Simulation summary

Q: What does r²SCAN give for LuPtSn [Pnma]?
A: The atomic volume is 21.1 Å^3/atom.

Q: What does HSE give for CuBO2 [I-42d]?
A: The atomic volume is 8.0 Å^3/atom.

Q: What does r²SCAN give for CrCsSbO6 [Pmma]?
A: The atomic volume is 18.2 Å^3/atom.

Task: estimate the r2SCAN+rVV10 result for BiCdSrSb [I4/mmm].
Answer: atomic volume 30.3 Å^3/atom

Q: What does r²SCAN give for Sm2CdGe2 [P4/mbm]?
A: The atomic volume is 23.5 Å^3/atom.

Q: What does r2SCAN+rVV10 give for LiSbSBr2 [Cmcm]?
A: The atomic volume is 24.0 Å^3/atom.

Q: What does GGA-PBEsol give for ReNaO3 [Pm-3m]?
A: The atomic volume is 11.3 Å^3/atom.

Experiment gives PdAsS (P213) a volume of 17.56 Å³/atom (diffraction).
Task: estimate the r2SCAN+rVV10 result for PdAsS [P2_13].
Answer: atomic volume 17.7 Å^3/atom